Q: What does rVV10 give for Hg2AsI2 (P-1) (4 GPa)?
A: The volume is 30 A^3/atom.

Task: estimate the HSE06 hybrid DFT result for alpha-BaZrP2O8 (C2/m).
Answer: ρ_calc 3.815 g/cm3, mean nearest-neighbour distance 1.679 Å, lattice parameter along the a axis 8.658 Å, lattice parameter b 5.320 Å, c-axis length 7.919 Å and lattice angle β of the conventional cell 92.74 deg
When it is measured, a = 8.563, b = 5.308, c = 7.896 Å (298 K, powder X-ray diffraction, on the paper's own axes).

Task: estimate the non-SCC DFTB (tight binding) result for boron nitride (BN) (F-43m) (-1% [111] uniaxial strain).
Answer: E_strain 1.395 meV per atom and uniaxial stress σ (positive in tension) -7.186 GPa

Q: What does r2SCAN-L give for RbSrRhF6 (P312)?
A: The heat of formation is -2.7 eV/atom.

Task: estimate the AM05 result for ScZrRuIr (F-43m).
Answer: heat of formation -0.8 eV/atom

Q: What does r2SCAN+rVV10 give for Mg3Ir2Ag (P4/mmm)?
A: The DOS within ~0.2 eV of EF is 0.291 states/eV per atom.

Task: estimate the optPBE-vdW result for Cu2PbTe3 (Imm2).
Answer: calculated bandgap energy 0.0 eV

Task: estimate the PET-OMat-S (machine-learned potential) result for RhNiSb (P4/nmm) (remark: without LO-TO splitting).
Answer: maximum zone-center phonon frequency (no LO-TO splitting) 248 1/cm

Task: estimate the r2SCAN meta-GGA result for BaBi2Al2O7 (R32) (remark: without LO-TO splitting).
Answer: maximum zone-center phonon frequency (no LO-TO splitting) 939 1/cm

Task: estimate the optB88-vdW result for La2IrCuC (P4/mmm).
Answer: DOS within ~0.2 eV of EF 0.489 states/eV per atom

Q: What does DFT-LDA give for AgAu2SF2 (Immm)?
A: The DOS within ~0.4 eV of EF is 0.175 states/eV per atom.

Task: estimate the DFT (PBEsol) result for alpha-titanium.
Answer: ab-plane ρ × λ 12.30 10⁻¹⁶ Ω m² and c-axis resistivity–mean free path product 9.786 10⁻¹⁶ Ω m²

Task: estimate the TM result for Y2SbTe (P4/mmm).
Answer: volume 29 A^3/atom

Q: What does r2SCAN meta-GGA give for SnGe4C (Imm2) (3 GPa)?
A: The volume is 20 A^3/atom.

Task: estimate the r2SCAN meta-GGA result for gallium tantalate (GaTaO4) (F-43m).
Answer: total (electronic + ionic) dielectric constant 4

Q: What does MACE-MPA-0 (machine-learned potential) give for ordered Cd0.6Mg0.4S0.8Se0.2 (R3m)?
A: The lowest optical-branch frequency at the BZ center (negative for an imaginary mode) is 25.28 1/cm.

Q: What does r2SCAN meta-GGA give for WFe4 (Fmmm)?
A: The DOS within ~0.4 eV of EF is 0.649 states/eV per atom, the spin polarization near the Fermi level is 0.87 %, the highest Gamma-point phonon wavenumber of the calculated cell is 313.9 1/cm and the maximum spin magnetic moment on a single atom is 2.777 Bohr magnetons.

Task: estimate the DFT (PBEsol) result for Ti3N (P6_322).
Answer: volume 13 A^3/atom

Q: What does LAK give for MgAg2GeSe4 (I-42m) (remark: doubtful: it includes the strain energy of another functional's geometry)?
A: The heat of formation is -0.5 eV/atom.

Task: estimate the DFT (PBEsol) result for Ni5GeSi (P4/mmm).
Answer: C33 289.1 GPa, C44 121.8 GPa, Poisson's ratio (Hill) 0.303, isotropic aggregate VP 6.341 km s⁻¹, vt (polycrystal) 3.369 km s⁻¹ and Debye temperature from elastic constants 498.1 K

Q: What does HSE06 hybrid DFT give for SrCu3S4 (Cmmm)?
A: The heat of formation is -0.6 eV/atom.

Q: What does PET-MAD-S 1.6 (machine-learned potential) give for Ta7Pt (I4/mmm) (-1% uniaxial strain along [100]) (remark: without LO-TO splitting)?
A: The maximum zone-center phonon frequency (no LO-TO splitting) is 169 1/cm.

Task: estimate the DFT (PBEsol) result for barium peroxide (BaO2) (Cmcm) (-3.6% [010] uniaxial strain) (remark: doubtful).
Answer: lattice parameter along the a axis 6.116 Å, lattice parameter b 7.442 Å and average Poisson strain 0.980 %

Q: What does r2SCANh give for ordered SrSe0.5Te0.5 (P4/mmm)?
A: The calculated Eg (direct) is 2.842 eV.

Q: What does DFT (PBEsol) give for GaTeS (Cmcm) (4.5 GPa) (remark: without LO-TO splitting)?
A: The maximum zone-center phonon frequency (no LO-TO splitting) is 291 1/cm.

Task: estimate the DFT (PBEsol) result for AgInTeSe (P1).
Answer: ρ_calc 7.452 g/cm3, mean nearest-neighbour distance 2.774 Å, lattice parameter along the a axis 7.051 Å, lattice parameter b 7.061 Å, c-axis length 7.078 Å and Se–neighbour distance averaged over the 6 closest atoms 2.831 Å

Task: estimate the r2SCAN meta-GGA result for SrYAgSe3 (Cmcm).
Answer: lowest optical-branch frequency at the BZ center (negative for an imaginary mode) 41.04 1/cm

Task: estimate the r2SCAN meta-GGA result for LuFCl2 (C2/c) (8 GPa).
Answer: calculated bandgap energy 5.4 eV

Task: estimate the AM05 result for Mo4WRu3 (P4/mmm).
Answer: calculated bandgap energy 0.0 eV

Task: estimate the GAM result for KBaV2O6 (Fm-3m).
Answer: volume 12 A^3/atom

Task: estimate the r2SCAN meta-GGA result for ordered Ge0.5Si2.5C (Amm2) (3 GPa).
Answer: DOS within ~0.2 eV of EF 0.072 states/eV per atom

Q: What does r2SCAN50 give for Ga2S2Te (I4_1md) (+1.5% equibiaxial strain in (110), other strain components zero)?
A: The calculated bandgap energy is 5.5 eV.